Calculated properties

Q: What does revPBE give for ordered ZnS0.5Te0.5 in No. 156?
A: The cell volume per atom is 26 Å3/atom.

Task: estimate the DFT (PBEsol) result for ordered Sn0.75Si0.25O2 in No. 65.
Answer: cell volume per atom 11 Å3/atom

Q: What does DFT (PBE) give for ordered Al1.5Ga0.5O3 in No. 146?
A: The cell volume per atom is 9 Å3/atom.

Q: What does DFT-LDA give for ZrSiS in No. 129?
A: The cell volume per atom is 16 Å3/atom.
In experiments on it, the volume is 16.95 Å³/atom (diffraction).

Q: What does DFT (PBE) give for CaBeTiPb2 in P4/nmm?
A: The cell volume per atom is 24 Å3/atom.

Task: estimate the DFT (PBEsol) result for ordered Cd0.5Hg0.5S in No. 160.
Answer: cell volume per atom 25 Å3/atom

Q: What does DFT (r2SCAN) give for Ge3Si in Imm2?
A: The cell volume per atom is 22 Å3/atom.

Q: What does DFT (PBEsol) give for LiFeP in No. 129?
A: The cell volume per atom is 13 Å3/atom.

Q: What does PBE+D3(BJ) give for ZnIn2S4 in P63mc?
A: The cell volume per atom is 23 Å3/atom.
Experimentally, ZnIn2S4 (P63mc) has a volume of 22.63 Å³/atom (diffraction).

Task: estimate the DFT (PBE) result for Pb2HfTiO6 in I4mm.
Answer: cell volume per atom 14 Å3/atom

Task: estimate the DFT (PBEsol) result for C40 NbSi2 in P6422.
Answer: cell volume per atom 14 Å3/atom
Experimentally, it has a volume of 14.60 Å³/atom (diffraction).

Task: estimate the PET-OMat-S (machine-learned potential) result for AuAgIn in No. 216.
Answer: cell volume per atom 23 Å3/atom